DFT results

| Crystal | Symmetry | Case | experimental value | Functional | Calculated band gap [eV] |
|---|---|---|---|---|---|
| NbP | R3m | on the lattice of ZrP | unstrained NbP (non-centrosymmetric tetragonal, I41md): band gap = 0 eV (metallic, no gap) | GGA-PBEsol | 0.00 |
| CaAsN | P21/m | - | - | mTASK | 0.00 |
| Sc6BiSb2S3 | C2/m | - | - | HSE | 0.00 |
| Ba3Lu2O6 | No. 139 | - | - | HSE | 3.87 |
| NbRuMo2 | Imm2 | - | - | HSE12s | 0.00 |
| Ba2Hg3Ga | Pmm2 | on the lattice of Ba2Ag3Ga | - | HISS | 0.00 |
| Zn2NI | No. 194 | P = 0.5 GPa | - | HSE | 0.00 |
| CsRbK2ZnAs2 | No. 160 | - | - | HSE | 1.17 |